DFT results

According to r2SCAN+D3(BJ), HfW2O8 [P-3m1] (remark: without LO-TO splitting) has a highest optical phonon frequency at Γ of 1060 cm^-1. At the MACE-MPA-0 (machine-learned potential) level, CoCuAl4 [R-3m] (remark: without LO-TO splitting) shows a highest optical phonon frequency at Γ of 287 cm^-1. According to MACE-MPA-0 (machine-learned potential), BaCrF6 [R-3m] (remark: without LO-TO splitting) has a highest optical phonon frequency at Γ of 548 cm^-1. According to HISS, MoWV4 [F-43m] (remark: without LO-TO splitting) has a highest optical phonon frequency at Γ of 472 cm^-1. According to r2SCAN, Zr3Pd4As4 [I-42m] (remark: without LO-TO splitting) has a highest optical phonon frequency at Γ of 237 cm^-1. According to HSE06, CaCu2SiS4 [I-42m] (remark: without LO-TO splitting) has a highest optical phonon frequency at Γ of 523 cm^-1. At the PBEsol level, PbSiO4 [C222_1] (remark: without LO-TO splitting) shows a highest optical phonon frequency at Γ of 973 cm^-1. At the r2SCAN level, Rb2KTcO4 [I-4] (at 2.5 gigapascals) (remark: without LO-TO splitting) shows a highest optical phonon frequency at Γ of 816 cm^-1. At the GFN1-xTB (tight binding) level, MoSi4C5 [P3m1] (remark: without LO-TO splitting) shows a highest optical phonon frequency at Γ of 768 cm^-1. At the MACE-MPA-0+D3(BJ) (machine-learned potential) level, ZnSe (remark: without LO-TO splitting) shows a highest optical phonon frequency at Γ of 205 cm^-1. Experimentally, ZnSe (F-43m) has a highest zone-centre phonon of 205 cm⁻¹ (zinc blende, powder, 300 K, Raman scattering). At the GFN1-xTB (tight binding) level, PbTe [P6_3/mmc] (-1.2% (11-20) biaxial strain) (remark: without LO-TO splitting) shows a highest optical phonon frequency at Γ of 163 cm^-1. Experiment gives unstrained PbTe (Fm-3m) a highest zone-centre phonon of 31.7 cm⁻¹ (a transverse optical mode, at 300 K). According to HSE06, ZrAl2 [P6/mmm] (under uniaxial strain of -1.5% in the [1-100] direction) (remark: without LO-TO splitting) has a highest optical phonon frequency at Γ of 427 cm^-1. According to PET-OMAD-S (machine-learned potential), LaScAl2 [Fm-3m] (remark: without LO-TO splitting) has a highest optical phonon frequency at Γ of 235 cm^-1. At the PET-OMAD-S (machine-learned potential) level, MgCuAl [Imma] (remark: without LO-TO splitting) shows a highest optical phonon frequency at Γ of 424 cm^-1. According to PET-MAD-S 1.6 (machine-learned potential), Cs2AuBr [Fm-3m] (remark: without LO-TO splitting) has a highest optical phonon frequency at Γ of 69 cm^-1. At the PBEsol level, Mg2CdZnO4 [Cm] (remark: without LO-TO splitting) shows a highest optical phonon frequency at Γ of 557 cm^-1. At the PBEsol level, ferroelectric LiNbO3 [R3c] (-0.5% (0001) biaxial strain) (remark: without LO-TO splitting) shows a highest optical phonon frequency at Γ of 879 cm^-1. Experimentally, unstrained LiNbO3 (R-3) has a highest zone-centre phonon of 738 cm⁻¹ (powder, Raman scattering). According to WC, Mg2PbGeAs4 [I-4] (remark: without LO-TO splitting) has a highest optical phonon frequency at Γ of 305 cm^-1. According to HISS, ScAgGa [P-6m2] (ε = +1.5% along [1-100], all other strain components zero) (remark: without LO-TO splitting) has a highest optical phonon frequency at Γ of 211 cm^-1. According to r2SCAN, Ca3Zn5O8 [P3m1] (remark: without LO-TO splitting) has a highest optical phonon frequency at Γ of 619 cm^-1. According to PET-MAD-S 1.6 (machine-learned potential), BaMg2Ag2 [I4/mmm] (remark: without LO-TO splitting) has a highest optical phonon frequency at Γ of 225 cm^-1. At the HSE06 level, NiSn [Cmcm] (remark: without LO-TO splitting) shows a highest optical phonon frequency at Γ of 224 cm^-1. At the r2SCAN level, orthorhombic PtGe (-3% (001) biaxial strain) (remark: without LO-TO splitting) shows a highest optical phonon frequency at Γ of 261 cm^-1. According to HSE06, MgHgSe2 [I-42d] (under uniaxial strain of -1% in the [001] direction) (remark: without LO-TO splitting) has a highest optical phonon frequency at Γ of 284 cm^-1.